DFT results

Formula	Space group	System	Theory	Remark	Result	experiment
trigonal MgCd$_3$Se$_3$Te	P3m1, no. 156	with the lattice vectors of MgZn$_3$Se$_3$Te	evGW0@r²SCAN	-	computed direct gap E$_g$,dir 1.692 eV	-
hexagonal Cu$_6$InSn	P-6m2, no. 187	-	MACE-MPA-0 (machine-learned potential)	-	incompressibility 106 GPa	-
monoclinic Na$_2$In$_2$OSe$_3$	C2, no. 5	-	r²SCAN+D4	-	lowest ω$_{opt}$(Γ) (< 0 if imaginary) 61.80 cm^-1; average ε$_∞$ 4.818; polarization-averaged long-wavelength refractive index 2.195	-
InAl2	R-3m	-	MACE-MPA-0 (machine-learned potential)	-	incompressibility 43 GPa	-
rhombohedral NiAl$_4$	R-3m, no. 166	-	HISS	-	volume per atom 14.5 Å3/atom	-
monoclinic Ca$_2$MgTeO$_6$	C2/m, no. 12	-	rSCAN	doubtful: it includes the strain energy of another functional's geometry	formation energy from the elements -2.60 eV/atom	-
monoclinic Pb$_4$Cd$_2$Se$_3$S$_3$	C2, no. 5	-	HSE06	doubtful: it includes the strain energy of another functional's geometry	mixing energy relative to Pb$_2$CdS$_3$ and Pb$_2$CdSe$_3$ in the Immm structure 6.006 meV atom⁻¹	-
tetragonal MgZn$_2$S$_3$	P-4m2, no. 115	-	evGW0@PBEsol	-	computed band-gap energy 3.86 eV	-
Nb2IrCo3	R-3m	-	PET-OMat-S (machine-learned potential)	-	formation energy from the elements -0.23 eV/atom	-
cubic ZrRuAl$_2$	F-43m, no. 216	-	PBEsol	-	lowest ω$_{opt}$(Γ) (< 0 if imaginary) 160.3 cm^-1	-
tetragonal K$_2$GaF$_5$	P4/mmm, no. 123	with the lattice vectors of K$_2$AlF$_5$	LDA	-	computed direct gap E$_g$,dir 6.123 eV	-
BaMg2AgAl	I4mm	-	vdW-DF	doubtful: it relaxed to a cell whose proportions differ from the given one's by over 8%	DOS near E$_F$ (about ±0.2 eV) 0.865 states/eV per atom	-
HfNbCGa	P63mc	-	r²SCAN	-	DOS near E$_F$ (about ±0.2 eV) 0.263 states/eV per atom	-
rhombohedral ZnVF$_6$	R-3m, no. 166	-	r²SCAN	-	density ρ 4.444 g/cm³; mean NN distance 1.895 Å; a-axis lattice constant 6.595 Å; unit-cell edge length c 6.853 Å; mean Zn-site bond distance (CN = 12) 2.550 Å	-
orthorhombic CoNi$_2$Cu$_3$Zn$_3$Al$_3$	Cmm2, no. 35	-	HSE06	-	formation energy from the elements -0.26 eV/atom	-
rhombohedral ScZnAlO$_4$	R3m, no. 160	uniaxially strained by +2.4% along [0001]	MACE-MPA-0 (machine-learned potential)	-	volume per atom 11.3 Å3/atom	-
tetragonal CdGa$_2$O$_4$	P-42m, no. 111	+2.4% (001) biaxial strain, out-of-plane dimension fixed	PBEsol	-	E(ε) − E(0) 10.25 meV atom⁻¹; average in-plane normal stress (+ tensile, − compressive) 4.686 GPa	-
4H-SiC	-	(10-10) plane strained biaxially by -1%	PBEsol	-	volume per atom 10.2 Å3/atom	unstrained SiC (R3m): volume = 10.35 Å³/atom (diffraction)
monoclinic ordered Sb$_2$S$_{2.5}$Te$_{0.5}$	C2/m, no. 12	-	PET-OMAD-S (machine-learned potential)	-	modulus of rigidity (Hill average) 12.40 GPa; Hill-averaged Young's modulus 31.25 GPa; Voigt-Reuss-Hill Poisson ratio ν$_{VRH}$ 0.260; aggregate compressional wave velocity V$_P$ 3.132 km/s; shear sound speed (polycrystalline) 1.783 km/s; Debye temperature from elastic wave velocities 184.0 K	-
trigonal CsGeSbI$_6$	P312, no. 149	-	vdW-DF2	doubtful: it relaxed to a cell whose proportions differ from the given one's by over 8%	volume per atom 48.6 Å3/atom	-
Sr3BAsO3	P63/mmc	-	PBEsol	-	elastic tensor component C$_{33}$ 81.30 GPa; elastic tensor component C$_{44}$ 32.19 GPa; Voigt-Reuss-Hill Poisson ratio ν$_{VRH}$ 0.224; aggregate compressional wave velocity V$_P$ 5.107 km/s; shear sound speed (polycrystalline) 3.045 km/s; Debye temperature from elastic wave velocities 374.2 K	-
CuPt2Zn	I-4m2	-	PBEsol	-	lowest ω$_{opt}$(Γ) (< 0 if imaginary) 107.5 cm^-1; ρ$_{ph}$(300 K) in the ab plane 14.82 micro-ohm cm; ρ$_{ph}$(300 K) along c 13.05 micro-ohm cm; λ$_{ep}$ 0.304; electron mean free path at room temperature 7.898 nm	-
orthorhombic YRhPtPd	Pmmm, no. 47	-	optB88-vdW	-	volume per atom 17.3 Å3/atom	-
orthorhombic perovskite BiInO$_3$	Pna2$_1$, no. 33	(010) plane strained biaxially by +1%	r²SCAN0	-	computed direct gap E$_g$,dir 5.418 eV	-